Simulation summary

In the lab, Ga2O3 (C2/m) shows a volume of 10.44 Å³/atom (273 K, diffraction). GFN1-xTB (tight binding) gives monoclinic gallium oxide a V/N of 11.2 Å3/atom.
r2SCAN gives ZnS (R3m) (+1.5% biaxial strain in the (0001) plane) a strain energy per atom of 4.329 meV atom⁻¹ and a mean in-plane normal stress in the tension-positive convention of 2.313 GPa.
MS1 predicts that Cs4Ag2PAs (Amm2) has a V/N of 37.1 Å3/atom.
SCAN+rVV10 gives BaSrBiF (P4/nmm) (remark: doubtful) an electron effective mass m* of 1.18 m_0.
WC gives B2NAs (I-42d) a V/N of 9.3 Å3/atom.
BLYP predicts that TiMo2 (Fd-3m) has a density of states within about 0.2 eV of the Fermi energy of 0.645 states/eV per atom.
r2SCAN predicts that ZnAlBS4 (I-4) has a direction-averaged hole mass m_h (harmonic mean) of 1.185 m_0.
r²SCAN+SOC gives rhombohedral ordered AlSb₀.₇₅As₀.₂₅ (R3̄m) (at a pressure of 4.5 GPa) a V/N of 20.9 Å3/atom.
r²SCAN+rVV10 gives Na2Hg2TeSe (C2/m) a V/N of 29.1 Å3/atom.
r2SCAN predicts that monoclinic InAl₃P₂As₂ (Cm) has a V/N of 22.9 Å3/atom.
Measurements on unstrained CuO (monoclinic (tenorite), C2/c) find a highest zone-centre phonon of 625 cm⁻¹ (powder, 300 K, Raman spectroscopy). vdW-DF-cx predicts that tetragonal CuO (cupric oxide) (P4₂/mmc) (biaxially strained by +4.5% in the (100) plane) (remark: without LO-TO splitting) has a top zone-centre optical mode of 467 cm⁻¹.
PBEsol gives Ba2Ca2P2O (I4/mmm) (on the lattice of Ba2Sr2P2O) an average nearest-neighbour interatomic distance of 2.737 angstrom and an avg. NN distance at the Ca site (2 neighbors) of 2.412 angstrom.